A (010) slab of WRh₂ in Pnma (8.7-Å-thick slab) was studied in DFT-r2SCAN, where its E_vac − E_F equals 5.03 eV.
A (010) slab of HfNbNiSi₂ in C2/m (5.7-Å-thick slab) was studied in DFT-HSE06, where its E_vac − E_F equals 4.29 eV.
A (100) slab of WZnAl₂ in I-4m2 (7.4-Å-thick slab) was studied in r²SCAN+D3(BJ), where its E_vac − E_F equals 4.28 eV.
Within optB88-vdW, a (100) slab of CaCoNiGe₂ in I-4m2 (5.9-Å-thick slab) (remark: doubtful) is found to have an E_vac − E_F of 3.81 eV.
The neutral Hf vacancy (V(Hf)) (site 2 of 4) in a sheet of Hf₄S₇Se (36-atom simulation cell) was studied in DFT-HSE06 (remark: doubtful), where its E_vac − E_F equals 6.78 eV.
A (001) slab of BaIr₄Ge₆ in I-42m (9.0-Å-thick slab) was studied in r²SCAN+rVV10+SOC, where its E_vac − E_F equals 4.17 eV.
A (001) slab of triclinic IrTe₂ (8.5-Å-thick slab) was studied in DFT-r2SCAN, where its E_vac − E_F equals 4.99 eV. When IrTe2 (P-3m1) is measured, the work function is 5.3 eV (single crystal, (001) face, 298 K, photoemission secondary-electron edge).
Within SOGGA, a (11-20) film of PdSe2 (about 8 Å thick) is found to have an E_vac − E_F of 4.72 eV.
A (100) slab of BaSr₃Pd in I4mm (6.0-Å-thick slab) was studied in r²SCAN+SOC, where its E_vac − E_F equals 2.41 eV.
Within GAM, a (10-10) slab of Ca₂Ag in P-62m (21.2-Å-thick slab) is found to have an E_vac − E_F of 2.67 eV.
Within optB88-vdW, a (010) slab of Zn₂Ga₃Al₃ in Immm (9.9-Å-thick slab) is found to have an E_vac − E_F of 4.44 eV.
A (10-11) slab of BaGa₃ in P6₃/mmc (14.5-Å-thick slab) was studied in DFT-PBEsol, where its E_vac − E_F equals 3.56 eV.